Compound & Space group & System & Functional & Remark & Result & measured \\
\hline
B4P2AsSb & P-4m2 & neutral B-on-P antisite, 32-atom cell, from the pure elements & r²SCAN & - & defect formation enthalpy ΔH$_{f}$ 2.90 eV & - \\
silver aluminum disulfide (AgAlS$_{2}$) & No. 156 & $\mathrm{Bi_{S}}$ center (4-fold site), dopant: Bi, 5.56% & PBE0 & - & calculated largest E$_{g}$ near the Fermi energy 0.750 eV; calculated E$_{gap}$ (HOMO-LUMO) 0.000 eV; max. atomic spin moment m$_{s}$ 0.306 μB & undoped AgAlS2 (I-42d): band gap 3.13 eV (single crystal, room-temperature gap) \\
Ti$_{3}$Pt$_{2}$PdZnIn$_{2}$ & No. 38 & neutral $\mathrm{Zn_{Ti}}$ center (site 2 of 2), pure-element reservoirs, 27-atom supercell & GGA-PBEsol & - & defect formation enthalpy ΔH$_{f}$ 1.21 eV & - \\
Hf$_{3}$TaSb$_{4}$ & No. 146 & - & r²SCAN & - & elastic-constant Debye temperature T$_{D}$ 276.1 K & - \\
BaNiGa$_{2}$ & No. 63 & - & HSE & doubtful: it includes the strain energy of another functional's geometry & ΔH$_{f}$ -0.46 eV per atom & - \\
platinum monoboride (PtB) & No. 139 & (100) slab, slab thickness = 9.5 Å & TM & - & workfunction 5.12 eV & - \\
Al$_{2}$GeO$_{5}$ & No. 63 & (001) slab, slab thickness = 9.4 Å & HSE & - & calculated minimum direct energy gap 6.065 eV & - \\
ordered In$_{2}$Al$_{2.5}$Ga$_{0.5}$As$_{4}$Bi & No. 5 & - & GGA-PBEsol & doubtful: the gap is so narrow that the bands may be crossed or inverted & calculated bandgap energy 0.03 eV & - \\
Hf$_{2}$Zr$_{2}$CN & No. 65 & - & HSE & - & near-Fermi-level density of states (DOS, window half-width ≈ 0.4 eV) 0.379 states/eV per atom & - \\
copper(II) chromite (CuCr$_{2}$O$_{4}$) & No. 227 & neutral $\mathrm{H_{i}}$ center, pure-element reservoirs, 28-atom supercell & MS-B86bl & doubtful: it includes the strain energy of another functional's geometry & defect formation enthalpy ΔH$_{f}$ 0.23 eV & - \\
MgVO$_{3}$ & No. 63 & - & LDA & - & calculated largest E$_{g}$ near the Fermi energy 2.505 eV; calculated E$_{gap}$ (HOMO-LUMO) 0.462 eV & - \\
TiPtAu & No. 107 & (110) slab, slab thickness = 4.7 Å & HISS+SOC & - & workfunction 4.58 eV & - \\